Simulation summary

- cobalt nickel silicide Co3NiSi8 in No. 221: LDA (remark: doubtful) N(E) within ~0.4 eV of EF 0.291 states/eV per atom
- AsLiSe2(110) surface in No. 12, 10.9 Å film: HSE06+D3(BJ) theoretical Eg^dir 0.940 eV; vs lab value: bulk AsLiSe2 (Cc): band gap 1.06 eV (powder)
- BN in P-6m2, sheet, 3 layers: rev-vdW-DF2 (remark: doubtful) effective mass of electrons 0.52 m_e
- AlGa3N3P in No. 156, Cd substitutional on Ga (site 3 of 3), 1 in 12: GGA-PBEsol ΔE_sub 1.10 eV
- CGe2Sn3 in No. 156: GGA-PBE (remark: doubtful: it includes the strain energy of another functional's geometry) heat of formation 0.49 eV/atom
- tungsten molybdenum nitride W3Mo5N8 in No. 8: GGA-PBE N(E) within ~0.4 eV of EF 0.402 states/eV per atom
- MoS3TeW in No. 31, freestanding sheet, 2 layers: vdW-DF2 (remark: doubtful) ionization potential 6.15 eV
- MoSeTe in No. 12, freestanding sheet, 2 layers: PBE+D3(BJ) theoretical band gap 0.94 eV
- thortveitite-type cadmium pyroarsenate: GGA-PBE theoretical maximum bandgap in the neighbourhood of the Fermi energy 1.565 eV, theoretical HOMO-LUMO gap 1.565 eV
- hafnium zirconium titanium oxide Hf2ZrTiO8 in No. 35, (010)-oriented surface, 6.8 Å film: GGA-PBE electron affinity 3.87 eV
- Hf3ZrN4 in C2/m, (010) surface, 6.4 Å film: GGA-PBEsol vacuum work function 3.45 eV
- intermetallic CoCu2(100) surface in No. 12, 18.4 Å film: GGA-PBE vacuum work function 4.88 eV